| Crystal | Space group | Method | Remark | Result | lab value |
|---|---|---|---|---|---|
| PtKrF6 | P-1 | DFT (r2SCAN) | - | largest atom-resolved magnetic moment 0.64 μB; net magnetization 0.00 T; absolute value of the spin polarization at E_F 0.0 %; E(lowest non-FM order) − E(FM) -1.1 meV per magnetic atom | - |
| Cs2Mn2V2O9 | R-3m | r²SCAN+U | - | largest atom-resolved magnetic moment 3.08 μB; net magnetization 0.00 T; E(lowest non-FM order) − E(FM) -88 meV per magnetic atom | - |
| Ni2TeO6 | P312 | r²SCAN+U | - | largest atom-resolved magnetic moment 1.67 μB; net magnetization 0.00 T; E(lowest non-FM order) − E(FM) -4 meV per magnetic atom | - |
| Nb2B3Br15 | P3 | r²SCAN+D4 | the magnetic order is undecided | largest atom-resolved magnetic moment 0.61 μB; net magnetization 0.03 T; E(lowest non-FM order) − E(FM) 0.0 meV per magnetic atom | - |
| TaMoCl7 | P42/mmc | r²SCAN+U | - | largest atom-resolved magnetic moment 2.09 μB; net magnetization 0.00 T; E(lowest non-FM order) − E(FM) -45 meV per magnetic atom | - |
| LaGdMgHfO6 | P21 | DFT (r2SCAN) | - | largest atom-resolved magnetic moment 6.86 μB; net magnetization 0.00 T; E(lowest non-FM order) − E(FM) -1 meV per magnetic atom | - |
| Na5Mg3Mn2Se10 | C2/m | DFT (r2SCAN) | - | largest atom-resolved magnetic moment 3.37 μB; net magnetization 0.15 T; absolute value of the spin polarization at E_F 9 %; E(lowest non-FM order) − E(FM) 8 meV per magnetic atom | - |
| HgFeF3 | C2/m | r²SCAN+U | - | largest atom-resolved magnetic moment 3.75 μB; net magnetization 0.00 T; E(lowest non-FM order) − E(FM) -11 meV per magnetic atom | - |
| MoCl3 | C2/m | hybrid DFT (HSE06) | - | largest atom-resolved magnetic moment 2.05 μB; net magnetization 0.00 T | - |
| La3Ni2O6 | I4/mmm | DFT (r2SCAN) | the magnetic order is undecided | largest atom-resolved magnetic moment 0.58 μB; net magnetization 0.08 T; absolute value of the spin polarization at E_F 25 %; E(lowest non-FM order) − E(FM) 0.0 meV per magnetic atom | - |
| AgTiF6 | P21/c | DFT (r2SCAN) | - | largest atom-resolved magnetic moment 0.46 μB; net magnetization 0.00 T; absolute value of the spin polarization at E_F 0.0 %; E(lowest non-FM order) − E(FM) -55 meV per magnetic atom | - |
| RbInCrF4 | Cm | r²SCAN+U | - | largest atom-resolved magnetic moment 2.90 μB; net magnetization 0.00 T | - |
| LiCuFe2S4 | I-4 | DFT (r2SCAN) | - | largest atom-resolved magnetic moment 3.41 μB; net magnetization 0.00 T; E(lowest non-FM order) − E(FM) -456 meV per magnetic atom | - |
| K2MnCl5 | I4mm | r²SCAN+U | - | largest atom-resolved magnetic moment 3.73 μB; net magnetization 0.20 T; E(lowest non-FM order) − E(FM) 9 meV per magnetic atom | - |
| EuF3 | P63/m | DFT (r2SCAN) | - | largest atom-resolved magnetic moment 5.90 μB; net magnetization 1.22 T; E(lowest non-FM order) − E(FM) 0.0 meV per magnetic atom | - |
| LaMn4Sn2 | Cmmm | DFT (r2SCAN) | - | largest atom-resolved magnetic moment 3.94 μB; net magnetization 0.00 T; absolute value of the spin polarization at E_F 0.0 % | - |
| CrSbO4 | I41md | r²SCAN+U | - | largest atom-resolved magnetic moment 2.41 μB; net magnetization 0.00 T; E(lowest non-FM order) − E(FM) -9 meV per magnetic atom | - |
| AgCuF3 | Pnma | DFT (PBE) | - | largest atom-resolved magnetic moment 0.62 μB; net magnetization 0.00 T; E(lowest non-FM order) − E(FM) -59 meV per magnetic atom | - |
| Fe3GaO6 | Pna21 | DFT (r2SCAN) | - | largest atom-resolved magnetic moment 3.81 μB; net magnetization 0.56 T; E(lowest non-FM order) − E(FM) -260 meV per magnetic atom | - |
| Tl2MnCrCl6 | I4/mmm | r²SCAN+rVV10 | - | largest atom-resolved magnetic moment 4.30 μB; net magnetization 0.00 T; E(lowest non-FM order) − E(FM) -12.2 meV per magnetic atom | - |
| CoZrCl5F | P1 | r²SCAN+U | the magnetic order is undecided | largest atom-resolved magnetic moment 2.61 μB; net magnetization 0.17 T; E(lowest non-FM order) − E(FM) 0.0 meV per magnetic atom | - |
| Mn2TeO6 | P42/mnm | DFT (r2SCAN) | - | largest atom-resolved magnetic moment 3.32 μB; net magnetization 0.00 T; E(lowest non-FM order) − E(FM) -39 meV per magnetic atom | - |
| GeReF8 | P4/mmm | r²SCAN+rVV10 | - | largest atom-resolved magnetic moment 1.29 μB; net magnetization 0.00 T; E(lowest non-FM order) − E(FM) -219 meV per magnetic atom | - |
| MnFeF6 | P-1 | r²SCAN+U | the magnetic order is undecided | largest atom-resolved magnetic moment 4.03 μB; net magnetization 0.00 T; E(lowest non-FM order) − E(FM) -53 meV per magnetic atom | - |
| Mn2GeSiTe6 | R3 | DFT (r2SCAN) | - | largest atom-resolved magnetic moment 4.20 μB; net magnetization 0.31 T; absolute value of the spin polarization at E_F 100 %; E(lowest non-FM order) − E(FM) 33 meV per magnetic atom | - |
| PaAsTe | P4/nmm | r²SCAN+rVV10 | the magnetic order is undecided | largest atom-resolved magnetic moment 0.73 μB; net magnetization 0.00 T; absolute value of the spin polarization at E_F 0.0 %; E(lowest non-FM order) − E(FM) -2 meV per magnetic atom | - |
| CoF3 | C2/c | hybrid DFT (HSE06) | - | largest atom-resolved magnetic moment 3.17 μB; net magnetization 0.00 T; E(lowest non-FM order) − E(FM) -138 meV per magnetic atom | CoF3 (R-3c): ordered moment = 4.4 μB (for Co, 4.2 K) |
| Cr2VO6 | P42/mnm | r²SCAN+U | - | largest atom-resolved magnetic moment 2.09 μB; net magnetization 0.67 T; absolute value of the spin polarization at E_F 100 %; E(lowest non-FM order) − E(FM) 40.7 meV per magnetic atom | - |
| thiospinel MnCr2S4 | - | DFT (PBE) | - | largest atom-resolved magnetic moment 3.86 μB; net magnetization 0.09 T; E(lowest non-FM order) − E(FM) -38 meV per magnetic atom | ordered moment = 4.7 μB (for Mn, at 4.2 K, by neutron diffraction), net moment = 0.176 μB/atom (roughly, in a non-collinear structure of the Yafet–Kittel type, at 1.8 K, by SQUID magnetometry, on a single crystal) |
| Ba2LaRuO6 | C2/m | DFT (r2SCAN) | - | largest atom-resolved magnetic moment 1.61 μB; net magnetization 0.00 T; E(lowest non-FM order) − E(FM) -33 meV per magnetic atom | ordered moment = 1.96 μB (for Ru, give or take 0.1, by neutron diffraction) |
| EuRh5H2 | Cmmm | DFT (r2SCAN) | - | largest atom-resolved magnetic moment 6.46 μB; net magnetization 0.60 T; absolute value of the spin polarization at E_F 44 %; E(lowest non-FM order) − E(FM) 28 meV per magnetic atom | - |
| EuF2 | P-62m | DFT (r2SCAN) | - | largest atom-resolved magnetic moment 6.76 μB; net magnetization 1.87 T; E(lowest non-FM order) − E(FM) 1 meV per magnetic atom | - |